Calculated properties

InNbO4 (Cmmm), -1% biaxial strain in the (001) plane by HSE06@PBE => theoretical direct band gap 4.134 eV
Cd3S2Se (P-3m1) by HSEsol => theoretical direct band gap 1.280 eV
Si2CO6 (C2) by HSE06@PBE => theoretical direct band gap 8.415 eV
cubic perovskite CsCdF3 (Pm-3m), -0.8% biaxial strain in the (001) plane by PBEsol => theoretical direct band gap 4.472 eV
TiPtS4 (P2/m) by HSE06 => theoretical direct band gap 1.018 eV
Ge2Si (P3m1) by r²SCAN+rVV10 => theoretical direct band gap 0.840 eV
BaCaSb4O12 (P-31m), +1.6% biaxial strain in the (0001) plane by PBEsol => theoretical direct band gap 2.698 eV
cubic PbTiO3 (Pm-3m) by LDA => theoretical direct band gap 1.550 eV
Na2TaNbO6 (R-3) by TPSS => theoretical direct band gap 2.320 eV
SiO2 (P6222), -0.75% biaxial strain in the (10-10) plane by SCAN => theoretical direct band gap 6.421 eV [experiment: unstrained SiO2 (P42/mnm): optical gap = 8.75 eV (single crystal, 290 K, optical absorption threshold)]
SnC (P63mc) by HSE06@PBE => theoretical direct band gap 1.596 eV
AgNO3 (R-3c) by HSEsol => theoretical direct band gap 3.453 eV
cubic BAs (F-43m), +3.38% shear strain between [001] and [110] by PBE0@PBE => theoretical direct band gap 4.265 eV [experiment: unstrained BAs (F-43m): smallest direct gap = 4.12 eV (298 K, ellipsometry)]
cubic NaMgF3 by HSE06@PBE => theoretical direct band gap 8.735 eV
TiSn2SSe5 (P3m1), uniaxial strain ∥ [11-20]: +3%, transverse dimensions constant by HSE03 => theoretical direct band gap 0.767 eV
InGaS2 (P-6m2), -3.6% [0001] uniaxial strain by HSE06@PBE => theoretical direct band gap 1.505 eV